First-principles data

Compound	Symmetry	Case	Functional	V/N [Å³ per atom]	experiment
Ga4P3Sb	I-42m	-	GFN1-xTB (tight binding)	23.8	-
Al4N2PSb	Cm	-	HSE06	15.4	-
Pt2PdFe	P4/mmm	-	PET-OMat-S (machine-learned potential)	14.8	-
ordered Mg0.5Cd0.5S	P4/mmm	-	MS-PBEl	19.5	-
MoPt3	Pmmn	-	EAM (force field)	15.5	-
LiSrP	P-6m2	-	PBEsol	21.8	-
HgCsF	P4/nmm	-	PBEsol+D3	25.1	-
hexagonal close-packed Rh	-	pressure: 12 GPa	PET-OMAD-S (machine-learned potential)	13.0	Rh (Fm-3m) at ambient pressure: volume 13.75 Å³/atom (diffraction)
ordered Cs0.5RbK0.5S	P-4m2	-	BLYP	42.8	-
ordered Ba0.5Sr0.5TiO3	Fm-3m	-	PBEsol	12.2	-
Ta2V3	Fmmm	-	r2SCAN+SOC	15.3	-
Zn2MgBeS4	P-42m	-	BEEF-vdW	19.5	-
ordered Hg0.5Zn0.5SnTe2	C2/m	-	PET-MAD-S 1.6 (machine-learned potential)	28.9	-
Al2Pt2LaZn	P-3m1	-	HSE06	19.0	-
ordered Hf0.25Zr0.5Ti0.25O2	I-42m	ε_biax = +1% in the (001) plane	HSE06	11.1	-
ordered CsSr0.5Ca0.5I3	Fm-3m	-	PET-MAD-S 1.6 (machine-learned potential)	49.7	-